We ran optB86b-vdW on GaSb-I (remark: doubtful) and found that its hardness (Vickers, empirical estimate) is 4.282 GPa, its vL (polycrystal) is 3.978 km/s, its polycrystalline shear wave velocity is 2.285 km/s and its θD from elastic constants is 245.2 K. Measurements on it find a Knoop hardness of 4.41 GPa, a longitudinal speed of sound of 4.3 km/s, a transverse speed of sound of 2.52 km/s and a Debye temperature of 266 K (referred to 0 K).